formula, space group, system, measured, functional, remark, calculated bandgap [eV]
rhombohedral CdHgZn3S5, R3m, biaxially strained by -1.6% in the (0001) plane, -, WC, -, 0.76
Sn2TiS3Se3, -, 2D sheet, -, LDA (VWN), -, 0.00
fluorite-type LuH2, -, biaxially strained by -1% in the (001) plane, "unstrained LuH2 (Fm-3m): band gap = 0 eV (a metal, no gap)", DFT-r2SCAN, -, 0.00
HfCl, R-3m, -, -, DFT (LDA), -, 0.00
cubic Ba2ZrNbO6, Fm-3m, -, -, LAK, -, 0.00
tetragonal YTaO4, P-4m2, at a pressure of 6 GPa, YTaO4 (phase not stated) at ambient pressure: optical gap = 5.2 eV (luminescence excitation spectrum), HSE06@PBE, -, 4.28
cubic Sr2NbInO6, Fm-3m, -, -, DFT-PBEsol, -, 3.60
monoclinic Sn4S3Se2Te3, Pm, -, -, optB86b-vdW, -, 0.00
trigonal VTiN2, P-3m1, -, -, DFT-r2SCAN, -, 0.00
trigonal InGaSSe, P3m1, "under biaxial strain of +2.4% in the (0001) plane, other dimensions fixed", -, PBE0@PBE, -, 1.46
wurtzite AlN, P6_3mc, -, band gap = 6.1 eV (direct), HSE06@PBE, -, 5.54
orthorhombic Li3VO4, Pmn2_1, -, "optical gap = 3.87 eV (single crystal, UV-visible transmission edge)", DFT-r2SCAN, -, 4.45
WMoSe4, P-6m2, +3.6% biaxial strain in the (0001) plane, "Mo0.5W0.5Se2 (monolayer, P63/mmc): optical gap = 1.57 eV (monolayer, 300 K, photoluminescence)", DFT-HSE06, -, 0.88
tetragonal LiGaO2, P4/mmm, -, "LiGaO2 (orthorhombic, Pna21): band gap = 5.6 eV", GW (G₀W₀@PBEsol), -, 3.58
rhombohedral NaLiTaNbO6, R3, biaxially strained by -1.5% in the (11-20) plane, -, HSE06@PBE, -, 5.03
tetragonal BAlAs2, P-4m2, -, -, DFT-HSE06, "doubtful: the step to a band edge, which was taken from another method's bands, may not hold here", 1.32
SbTe4, P4/mcc, -1.5% biaxial strain in the (001) plane, -, DFT-PBE, -, 0.00
Cd2Zn2S3Se, P3m1, +1.5% biaxial strain in the (0001) plane, -, GLLB-SC, -, 1.94
monoclinic ordered Sn0.625Ge0.375O, Cm, at a pressure of 1.5 GPa, -, HSE06@PBE, -, 2.04
wurtzite GaAs, P6_3mc, -, GaAs (phase not stated): band gap = 1.43 eV (near room temperature), HSE06+D3(BJ), -, 1.01
cubic Li2O, Fm-3m, biaxially strained by +2% in the (111) plane, unstrained Li2O (Fm-3m): band gap = 8.0 eV, HSE06@PBE, -, 6.57
trigonal ordered CdSe0.25Te0.75, P3m1, -, -, HSEsol, -, 1.00
hexagonal LaYBr3Cl3, P-6, biaxially strained by +2.25% in the (0001) plane, -, DFT-r2SCAN, -, 3.83
tetragonal CsKH2F4, I422, "under biaxial strain of +2.4% in the (001) plane, other dimensions fixed", -, GLLB-SC, -, 12.15